Simulation summary

compound & symmetry & functional & average volume per atom [A^3/atom] & experimental value \\
\hline
AgCO2N3 & Pbcm & r²SCAN & 13.8 & - \\
RbAgMnCl5 & C2/c & r²SCAN+U+rVV10 & 27.7 & - \\
C10H10Br2Cl6N2Sn & P21/c & r²SCAN+rVV10 & 15.1 & - \\
Zr2Sn & P63/mmc & r²SCAN & 22.1 & - \\
CeB6 & Pm-3m & r²SCAN & 10.0 & volume = 10.11 Å³/atom (100 K, diffraction) \\
Ti5NbC4 & C2/m & r²SCAN & 12.3 & - \\
KSe3 & C2 & r²SCAN+rVV10 & 30.4 & - \\
orthorhombic Mo9Se11 & - & r²SCAN & 22.3 & Mo9Se11 (P63/m): volume = 23.29 Å³/atom (293 K, diffraction) \\
Ag5Zn2Sn & Immm & r²SCAN & 17.7 & - \\
Li7IrO6 & R3 & r²SCAN & 8.9 & - \\
LiTlNpCl6 & P-31c & r²SCAN+rVV10 & 29.5 & - \\
C3H4N4O & P21/c & r²SCAN+rVV10 & 8.7 & volume = 9.48 Å³/atom (298 K, diffraction) \\
Mo3PdPtN & P213 & r²SCAN & 13.3 & - \\
MnAlBr6 & C2/m & r²SCAN+U+rVV10 & 28.4 & - \\
NdCdCr2O8 & I-4m2 & r²SCAN+U & 13.9 & - \\
Ti5Mo4In & P4/mmm & r²SCAN & 16.4 & - \\
Cu2Ge(PO4)2(OH)2·4H2O & P21/c & r²SCAN & 9.2 & volume = 9.24 Å³/atom (291 K, diffraction) \\
Nb13In2 & P-1 & r²SCAN & 18.4 & - \\
NiTi3V2(PO4)6 & R3 & r²SCAN+U & 12.1 & - \\
Hf2Ru12P7 & P-6 & r²SCAN & 13.8 & - \\
Y2Ni7Al12 & P-6 & r²SCAN & 14.7 & - \\
Ni2MnTi3(PO4)6 & R3 & r²SCAN+U & 12.1 & - \\
Eu4N2HBr & R-3m & r²SCAN & 19.8 & - \\
FeNi6Rh2 & C2/m & r²SCAN & 11.6 & - \\